{"formula": "Li₂LaAlO₄", "sg": "#121", "xc": "r²SCAN+D3(BJ)-ATM", "calculated largest spacing between adjacent energy levels near the Fermi level [eV]": 5.341, "calculated electronic gap between occupied and empty levels [eV]": 5.341}
{"formula": "CdZn₇SeTe₇", "sg": "#6", "xc": "HSE06", "calculated largest spacing between adjacent energy levels near the Fermi level [eV]": 1.717, "calculated electronic gap between occupied and empty levels [eV]": 1.717}
{"formula": "Pb₇S₄Se₃", "sg": "#12", "case": "As dopant on a Se site (site 2 of 2), site fraction 1/9", "xc": "BEEF-vdW", "calculated largest spacing between adjacent energy levels near the Fermi level [eV]": 0.385, "calculated electronic gap between occupied and empty levels [eV]": 0.000}
{"formula": "PtS", "sg": "P42/m", "case": "Ag substituting for Pt (site 2 of 3), 1 in 16", "xc": "HSE06", "calculated largest spacing between adjacent energy levels near the Fermi level [eV]": 0.650, "calculated electronic gap between occupied and empty levels [eV]": 0.000, "experiment": "undoped PtS (P42/mmc): optical gap = 0.8 eV (298 K)"}
{"formula": "Ga3Al2N4P", "sg": "Cm", "case": "neutral Al-on-Ga antisite (site 1 of 3), 30-atom cell", "xc": "HSE06", "calculated largest spacing between adjacent energy levels near the Fermi level [eV]": 1.287, "calculated electronic gap between occupied and empty levels [eV]": 1.287}
{"formula": "Lu₂Te₃", "sg": "#148", "xc": "r²SCAN+D3(BJ)-ATM", "calculated largest spacing between adjacent energy levels near the Fermi level [eV]": 1.189, "calculated electronic gap between occupied and empty levels [eV]": 1.189}
{"formula": "Cd₆Zn₂SSe₇", "sg": "#156", "case": "neutral Zn on the Cd site (site 3 of 6), 48-atom simulation cell", "xc": "HISS+SOC", "calculated largest spacing between adjacent energy levels near the Fermi level [eV]": 1.850, "calculated electronic gap between occupied and empty levels [eV]": 1.850}
{"formula": "Cd₆HgS₄Se₃", "sg": "#160", "case": "neutral Hg on the S site (site 1 of 4), 42-atom simulation cell", "xc": "HSE06", "calculated largest spacing between adjacent energy levels near the Fermi level [eV]": 1.182, "calculated electronic gap between occupied and empty levels [eV]": 0.000, "highest spin magnetic moment among all atomic sites [μB]": 0.000}
{"formula": "LaAuS₂", "sg": "#57", "xc": "HSE06", "calculated largest spacing between adjacent energy levels near the Fermi level [eV]": 2.052, "calculated electronic gap between occupied and empty levels [eV]": 2.052}
{"formula": "chalcopyrite AgGaSe₂", "xc": "HSE06", "calculated largest spacing between adjacent energy levels near the Fermi level [eV]": 1.403, "calculated electronic gap between occupied and empty levels [eV]": 1.403, "experiment": "band gap = 1.7 eV (optical absorption edge)"}
{"formula": "Ba₂CuSi₂O₇", "sg": "#113", "case": "S dopant on an O site (site 1 of 3), site fraction 1/28", "xc": "r²SCANh", "remark": "doubtful", "calculated largest spacing between adjacent energy levels near the Fermi level [eV]": 2.573}
{"formula": "K₃Ag₃Os₃ICl₁₇", "sg": "#1", "xc": "HSE06", "calculated largest spacing between adjacent energy levels near the Fermi level [eV]": 1.484, "calculated electronic gap between occupied and empty levels [eV]": 1.285, "highest spin magnetic moment among all atomic sites [μB]": 1.363}